First-principles data

| formula | symmetry | system | functional | result | measured |
|---|---|---|---|---|---|
| fluorite-type BaCl2 | - | - | r²SCAN+rVV10 | volume per atom 32.3 Å3/atom | volume 32.95 Å³/atom (diffraction) |
| half-Heusler GeIrNb | F-43m | - | HSE06 | volume per atom 17.7 Å3/atom | GeIrNb (Pnma): volume 15.52 Å³/atom (diffraction) |
| MnO7Se2 | P-3 | - | r²SCAN+U+rVV10 | ΔE_f -0.99 eV/atom | - |
| BiY | I4/mmm | spin-paired calculation | r²SCAN | volume per atom 32.0 Å3/atom | - |